Within PBE0, NaCl-type potassium iodide is found to have a TO phonon at Γ of 91.0 cm⁻¹. As measured, it has a zone-centre TO phonon of 101.8 cm⁻¹ (300 K).
Ag₃CuS₂ (I4₁/amd) was studied in r²SCAN+D3, where its volume equals 17.5 Å³ per atom. As measured, it has a volume of 18.41 Å³/atom (diffraction).
Within SCAN, beta-trigermanium tetranitride (P6₃/m) is found to have a volume of 12.4 Å³ per atom.
Within GGA-PBEsol, alpha-caesium lead chloride is found to have a computed band gap of 1.83 eV.
Within optB88-vdW, face-centered cubic elemental rhodium is found to have a bulk modulus of 259 GPa. As measured, it has a bulk modulus of 270.4 GPa (298 K, isothermal).
cubic cadmium(II) selenide (F4̄3m) was studied in optB86b-vdW, where its bulk modulus equals 49 GPa. When CdSe (wurtzite, P63mc) is measured, the bulk modulus is 53 GPa.
Within HSE06+D3, rock salt lanthanum mononitride is found to have a Debye temperature of 434 K. Experiment gives it a Debye temperature of 300 K (calorimetric).
Cr₂N (chromium heminitride) (P3̄1m) was studied in MS2, where its volume equals 10.0 Å³ per atom. Experiment gives it a volume of 9.97 Å³/atom (diffraction).
alunite (KAl₃(SO₄)₂(OH)₆) was studied in HSE06+D3, where its bulk modulus equals 70 GPa.
Within rVV10, α-Zn3P2 (P42/nmc) is found to have an energy of formation of -0.19 eV per atom. Experiment gives it a formation enthalpy of -159 kJ/mol (298 K, relative to white phosphorus).
Within rev-vdW-DF2, tetragonal germanium(IV) oxide is found to have a computed band gap of 1.43 eV. When it is measured, the band gap is 4.68 eV (rutile, 10 K, optical absorption).
normal spinel magnesium aluminium oxide was studied in vdW-DF2, where its volume equals 10.0 Å³ per atom. Measurements on it find a volume of 9.42 Å³/atom (diffraction).
LaCuOTe (P4/nmm) was studied in r²SCAN, where its volume equals 20.5 Å³ per atom.
monoclinic TaNi₃ was studied in MS2, where its lattice constant a equals 4.482 Å, its lattice constant b equals 5.053 Å, its lattice constant c equals 8.523 Å and its cell angle β equals 100.92 degrees. Experimentally, it has a = 4.532, b = 5.125, c = 8.632 Å (quoted cell, on the paper's own axes).
tephroite (dimanganese silicate) was studied in optB88-vdW, where its spin moment of Mn equals 4.13 μB. Experimentally, it has an ordered moment of 4.33 μB (tephroite, single crystal, for Mn, 20 K, M2 site, antiferromagnetic component, in applied magnetic field, polarized neutron diffraction).
hexagonal chromium(I) hydride (P6₃/mmc) was studied in SCAN (remark: in its own antiferromagnetic order), where its net moment equals 0.00 μB per atom.
Within r²SCAN+rVV10, ilmenite-type cobalt titanium trioxide (remark: without LO-TO splitting) is found to have a top optical phonon of 684 cm⁻¹. As measured, it has a highest zone-centre phonon of 693 cm⁻¹ (ilmenite, single crystal, 300 K, polarized Raman scattering).
Within r²SCAN+rVV10, rock-salt BaS (Fm-3m) (remark: of the electrons alone, at long wavelengths) is found to have a refractive index of 2.10 and a birefringence of 0.000. As measured, BaS (Fm-3m) has a refractive index of 2.155 (at 589 nm, 298 K).
Within RPBE, tarapacaite (dipotassium chromate) (remark: it relaxed far from the starting structure) is found to have a highest phonon at Γ with LO-TO splitting of 933 cm⁻¹.
Within r²SCANh, NaCl-type ytterbium(II) selenide is found to have an isotropic shear modulus of 41.1 GPa, an isotropic Young's modulus of 97.5 GPa, an isotropic Poisson's ratio of 0.187, an elastic constant C11 of 133 GPa, an elastic constant C12 of 11.6 GPa and an elastic constant C13 of 11.6 GPa.
EuB6 (Pm-3m) was studied in RPBE, where its computed band gap equals 0.00 eV.
Cs₂CO₃ (dicesium carbonate) (P2₁/c) was studied in HSE06+D3, where its computed least direct gap equals 5.22 eV.
Within PBE0, β-manganous sulfide (F4̄3m) (remark: in its own antiferromagnetic order) is found to have a net moment of 0.00 μB per atom.
Within GGA-PBE, nine-layer rhombohedral barium ruthenium trioxide is found to have a spin moment of Ru of 0.63 μB.